## tetragonal Ru2 Ti3 [I4/mmm, tetragonal]
PBE results
enthalpy of formation: -0.62 eV/atom

## cubic I2 Sr1 [Fm-3m, cubic]
PW91 results
volume per atom: 43.7 Å³ per atom
expt.: I2 Sr1 (Pbca): volume = 41.45 Å³/atom (diffraction)